Simulation summary

1. VZn3 in Pm-3m: WC volume 13.2 Å³/atom; vs lab value: volume 14.24 Å³/atom (diffraction)
2. zirconium ditelluride, 2D sheet, -1.5% biaxial strain in its plane: rSCAN work function 4.95 eV
3. Zn2AsI in R3m, +2% biaxial strain in the (0001) plane: DFT-PBEsol strain normal to the (0001) plane -1.186 %
4. cubic perovskite cadmium titanate: DFT-PBE (remark: doubtful: the gap is so narrow that the bands may be crossed or inverted) calculated smallest direct gap 0.697 eV; vs lab value: CdTiO3 (Pnma): band gap 2.8 eV (powder, diffuse reflectance)
5. WHfO5 in Cc, on the lattice of TiWO5: DFT-PBE mean distance to the nearest neighbour 1.857 Å, mean distance from the Hf site to its 6 nearest neighbours 2.083 Å
6. BaSrGa4Te8 in C2: DFT (LDA) (remark: doubtful: the gap is so narrow that the bands may be crossed or inverted) calculated smallest direct gap 0.498 eV
7. ZrHfBa2O6 in P4/mmm: DFT-PBEsol lattice constant a 4.164 Å, lattice constant c 8.330 Å, density 7.363 g/cm³, mean distance to the nearest neighbour 2.249 Å, shortest distance from Hf to its first shell of neighbours 2.068 Å, longest distance from Hf to its first shell of neighbours 2.082 Å
8. yttrium chromite in Pm-3m: DFT-PBEsol (remark: not the ground state) volume 10.7 Å³/atom
9. AlGaIn6N8 in Pm, -0.5% biaxial strain in the (001) plane: GFN1-xTB (tight binding) volume 16.0 Å³/atom
10. AlBN2 in R3m: GW (G₀W₀@PBE) calculated band gap 4.62 eV
11. ZrTiSiGe in Pm, -0.8% uniaxial strain along [010]: DFT-PBEsol lattice constant a 5.207 Å, lattice constant b 3.695 Å, lattice constant c 13.66 Å, density 6.063 g/cm³, mean distance to the nearest neighbour 2.556 Å, shortest distance from Ti to its first shell of neighbours 2.571 Å
12. BC2N in Pmm2, +4.5% uniaxial strain along [010]: DFT-PBE volume 6.2 Å³/atom
13. In2ScYN4 in Imma, Imma order with 46% unlike pairs: MACE-MPA-0 (machine-learned potential) energy relative to the Cmmm order 4.749 meV/atom
14. Cu5Co3 in P2/m: DFT-PBE density 8.885 g/cm³, mean distance to the nearest neighbour 2.450 Å, lattice constant a 4.500 Å, lattice constant b 2.468 Å, lattice constant c 8.391 Å, β of the conventional cell 97.38 °
15. CuCo in P-6m2: DFT-PBEsol density of states within about 0.2 eV of the Fermi level 1.035 states/eV per atom, mean Fermi velocity 3.191 10⁵ m/s, spin polarisation near the Fermi level -68.21 %, largest spin moment on one atom 1.708 μB
16. ScGaO3 in R-3c: DFT-PBE elastic Debye temperature 564.9 K